We ran r2SCAN meta-GGA on Mo7CrN8 (No. 8) (remark: doubtful: it includes the strain energy of another functional's geometry) and found that its heat of formation is -0.50 eV per atom.
We ran AM05 on RuAl2 (I4/mmm) (remark: doubtful: it includes the strain energy of another functional's geometry) and found that its heat of formation is -0.65 eV per atom.
When InGaSe2Te (No. 160) is calculated with PET-OMat-S (machine-learned potential) (remark: doubtful: it includes the strain energy of another functional's geometry), the heat of formation is -0.34 eV per atom.
When CoPtNi2Si4 (No. 6) is calculated with SevenNet-l3i5 (machine-learned potential), the heat of formation is -0.57 eV per atom.
We ran MACE-MPA-0 (machine-learned potential) on BaSrTi2O6 (No. 107) and found that its heat of formation is -3.26 eV per atom.
We ran PBE+U on Li3AuNi2O4 (No. 70) and found that its heat of formation is -1.24 eV per atom.
We ran PET-MAD-S 1.6 (machine-learned potential) on In2AlSb3 (I-4m2) and found that its heat of formation is -0.24 eV per atom.
When Ru2Co3Au3 (No. 99) is calculated with MACE-MPA-0 (machine-learned potential), the heat of formation is 0.31 eV per atom.
We ran r2SCAN meta-GGA on Pb2GeSn (No. 156) (remark: doubtful: it includes the strain energy of another functional's geometry) and found that its heat of formation is 0.19 eV per atom.
When NiGe (No. 194) is calculated with RPBE (remark: doubtful: it includes the strain energy of another functional's geometry), the heat of formation is -0.22 eV per atom.
When SnPbSTe (No. 160) is calculated with DFT (PBEsol), the heat of formation is -0.40 eV per atom.
We ran DFT-LDA on Pt6Ge2Si (P-62m) and found that its heat of formation is -0.48 eV per atom.
We ran DFT (PBE) on Mg10TlAs (No. 38) (remark: doubtful: it includes the strain energy of another functional's geometry) and found that its heat of formation is -0.04 eV per atom.
We ran PBE+D3(BJ) on Zn3Cu5O8 (No. 99) and found that its heat of formation is -0.59 eV per atom.
When BaBi2 (No. 63) is calculated with WC (remark: doubtful: it includes the strain energy of another functional's geometry), the heat of formation is -0.66 eV per atom.
We ran PET-MAD-S 1.6 (machine-learned potential) on InGaAl2N4 (No. 156) and found that its heat of formation is -0.94 eV per atom.
When InGaO3 (No. 161) is calculated with RPBE (remark: doubtful: it includes the strain energy of another functional's geometry), the heat of formation is -1.48 eV per atom.
When RhFe4 (No. 166) is calculated with DFT (PBEsol), the heat of formation is 0.13 eV per atom.
We ran DFT (PBEsol) on LiAuCuIn (No. 216) and found that its heat of formation is -0.29 eV per atom.
We ran DFT (PBE) on TaSiAs (No. 129) and found that its heat of formation is -0.51 eV per atom.
We ran MS2 on Rb2SiF6 (No. 225) and found that its heat of formation is -3.06 eV per atom. Experiment gives it a formation enthalpy of -2912 kJ/mol, or -3.353 eV/atom (298.15 K, National Bureau of Standards evaluated thermochemical data).
When LuCo3P2 (No. 191) is calculated with DFT (PBE), the heat of formation is -0.79 eV per atom.
We ran DFT (PBEsol) on W2NbGeSi5 (No. 107) and found that its heat of formation is -0.44 eV per atom.
We ran DFT (PBEsol) on Co2NCl (No. 115) (remark: doubtful) and found that its heat of formation is -0.01 eV per atom.
We ran DFT (PBEsol) on SnGeSi2N4 (No. 82) and found that its heat of formation is -0.34 eV per atom.
When PbPt3S4 (Pmmm) is calculated with r2SCAN meta-GGA (remark: doubtful: it includes the strain energy of another functional's geometry), the heat of formation is -0.40 eV per atom.
When Sc4In3N7 (No. 12) is calculated with SevenNet-l3i5 (machine-learned potential), the heat of formation is -0.98 eV per atom.
We ran MACE-MPA-0 (machine-learned potential) on GaIn2P2As (No. 156) and found that its heat of formation is -0.28 eV per atom.
When Y2Co8GaAl (No. 65) is calculated with DFT (PBEsol), the heat of formation is -0.24 eV per atom.
We ran rev-vdW-DF2 on TaAl (No. 65) and found that its heat of formation is -0.21 eV per atom. In the lab, TaAl (phase not stated) shows a formation enthalpy of -0.416 eV/atom (298 K).
When BaCaRu2O6 (No. 121) is calculated with MACE-MPA-0 (machine-learned potential), the heat of formation is -1.87 eV per atom.
When W2Ti2Se7Te (No. 156) is calculated with rev-vdW-DF2, the heat of formation is -0.71 eV per atom.